Calculated properties

Crystal	Space group	Case	Functional	Remark	Result	lab value
BN (boron nitride)	#42	(010) biaxial strain, ε = -1%	LDA (VWN)	-	calculated smallest valence-to-conduction band gap at the same k-point 4.433 eV	BN (hexagonal layered, P63/mmc): smallest direct gap = 6.36 eV (film, 300 K, photocurrent excitation spectroscopy)
ScAu2	I4/mmm	-	LDA	-	atomic volume 17 Å^3/atom	-
ScF3	Pm-3m	-	GGA-PBE	doubtful	conduction-band effective mass 1.67 mₑ	-
AuAg<sub>2</sub>Sn	#187	-	r²SCAN	-	bulk modulus B<sub>0</sub> 85 GPa	-